Calculated properties

1. LiAgSc$_{2}$Te$_{4}$ (I$\bar{4}$, #82): PBEsol elastic-constant Debye temperature T$_{D}$ 115.2 K
2. NaAgAl$_{2}$S$_{2}$Te$_{2}$ (C2, #5): r2SCAN calculated density 3.983 g cm⁻³, average nearest-neighbor distance ⟨d$_{NN}$⟩ 2.467 angstrom, a-axis lattice constant 8.699 angstrom, lattice constant b 10.57 angstrom, c lattice constant 6.068 angstrom, β (conventional cell) 131.1 deg
3. antiperovskite Sc3InN (Pm-3m): PET-OMAD-S (machine-learned potential) V/N 17.2 Å³ per atom [measured: volume 17.60 Å³/atom (diffraction)]
4. Sc$_{2}$NbSiO$_{7}$ (Cm, #8), on the lattice of Sc2NbVO7: TPSS (remark: doubtful: a missing or small moment may come from starting with too little spin, or none) theoretical band gap 0.00 eV
5. ScPdNiIn (F-43m): HSE06 formation energy per atom -0.74 eV/atom
6. ordered Sc$_{0.75}$In$_{0.125}$Ga$_{0.125}$N (R3m, #160): HSE06 theoretical direct band gap 2.272 eV
7. CaHfO3 (Imma): PBEsol V/N 12.7 Å³ per atom
8. LaBrClI (Pm, #6), +2.25% shear strain between [100] and [010]: r2SCAN (remark: without LO-TO splitting) top zone-centre optical mode 212 1/cm